Computed values

| compound | symmetry | case | functional | remark | result | lab value |
|---|---|---|---|---|---|---|
| RuFe5Pt2 | Cmmm, no. 65 | sheared by +0.75% between the [100] and [010] axes | revPBE | - | magnetic moment 1.80 μ_B/atom | - |
| zinc-blende InSb | F-43m | -1% uniaxial strain along [001] | optB88-vdW | without LO-TO splitting | highest phonon wavenumber at q = 0 (without LO–TO splitting) 170 1/cm | unstrained InSb (F-43m): highest zone-centre phonon 179.5 cm⁻¹ (300 K, THz-TDS and far-FTIR reflectivity) |
| AlGaAs2 | Cc, no. 9 | - | DFT-LDA | doubtful: it includes the strain energy of another functional's geometry | formation energy -0.40 eV per atom | - |
| potassium phosphide (K3P) | P63/mmc, no. 194 | sheared by +5.4% between the [1-100] and [0001] axes | GGA-PBE | doubtful: the gap is so narrow that the bands may be inverted | conduction-band effective mass 0.11 m_e | - |